First-principles data

Within HSE06, hexagonal Mn2NiCo [P-6m2] (in the CoNiPt2 lattice) is found to have a density of states within about 0.2 eV of the Fermi level of 0.396 states/eV per atom, a spin polarisation near the Fermi level of -33.59 % and a largest spin moment on one atom of 4.150 μB. perovskite VSrO3 was studied in HSE06, where its density of states within about 0.2 eV of the Fermi level equals 0.243 states/eV per atom. Within LDA, A15 Cr3Ru [Pm-3n] is found to have a density of states within about 0.2 eV of the Fermi level of 1.409 states/eV per atom. rhombohedral Ga2Au2LaMg2 [R-3m] was studied in SCAN+rVV10, where its density of states within about 0.2 eV of the Fermi level equals 0.633 states/eV per atom. tetragonal ordered Ta0.5Nb0.5Sn2 [I422] (+1.5% isotropic strain within the (110) plane) was studied in r²SCAN+SOC, where its density of states within about 0.2 eV of the Fermi level equals 0.569 states/eV per atom. tetragonal RuWV6 [P4/mmm] was studied in r2SCAN, where its density of states within about 0.2 eV of the Fermi level equals 0.981 states/eV per atom. tetragonal Al2WTi2 [P4/mbm] was studied in vdW-DF2, where its density of states within about 0.2 eV of the Fermi level equals 0.757 states/eV per atom. Within optB88-vdW, rhombohedral GaHf2N [R-3m] is found to have a density of states within about 0.2 eV of the Fermi level of 0.354 states/eV per atom and a mean Fermi velocity of 5.133 10⁵ m/s. Within HISS, Hf3PN [Cmcm] is found to have a density of states within about 0.2 eV of the Fermi level of 0.193 states/eV per atom. AlB2-type ZrB2 (uniaxially strained by -2% along [1-100]) was studied in HSEsol, where its density of states within about 0.2 eV of the Fermi level equals 0.078 states/eV per atom, its energy relative to the unstrained cell equals 7.788 meV/atom and its uniaxial stress, positive in tension equals -12.61 GPa. monoclinic PdTeI2 [P21/m] (+2.25% shear deformation between [100] and [010]) was studied in LDA (remark: doubtful: this method may have relaxed the cell to another structure than the given one), where its density of states within about 0.2 eV of the Fermi level equals 0.146 states/eV per atom. tetragonal NiRu2GeSi2 [P4/mmm] was studied in rMS-RPBEl, where its density of states within about 0.2 eV of the Fermi level equals 0.328 states/eV per atom. AlMn2B2 MAB phase was studied in HSE06 (remark: doubtful: the run may have ended in a false, metastable or unconverged electronic or spin state), where its density of states within about 0.2 eV of the Fermi level equals 0.102 states/eV per atom, its spin polarisation near the Fermi level equals 99.25 % and its largest spin moment on one atom equals 0.624 μB. When AlMn2B2 (Cmmm) is measured, the ordered moment is 0.71 μB (for Mn, 1.6 K, neutron powder diffraction). TiAgAl [P63/mmc] was studied in optB88-vdW, where its density of states within about 0.2 eV of the Fermi level equals 0.976 states/eV per atom, its shear modulus (Hill average) equals 51.47 GPa, its Young's modulus (Hill average) equals 133.8 GPa, its elastic constant C11 equals 202.4 GPa, its elastic constant C12 equals 87.63 GPa and its elastic constant C13 equals 68.58 GPa. Within r2SCAN, rhombohedral W3HfC2N2 [R-3m] is found to have a density of states within about 0.2 eV of the Fermi level of 0.566 states/eV per atom, an elastic constant C11 of 447.6 GPa, an elastic constant C12 of 236.6 GPa, an elastic constant C13 of 311.9 GPa, an elastic constant C33 of 355.4 GPa and an elastic constant C44 of 72.40 GPa. hexagonal MnZrGe [P-62m] was studied in r2SCAN, where its density of states within about 0.2 eV of the Fermi level equals 0.368 states/eV per atom, its spin polarisation near the Fermi level equals 40.87 % and its largest spin moment on one atom equals 3.213 μB.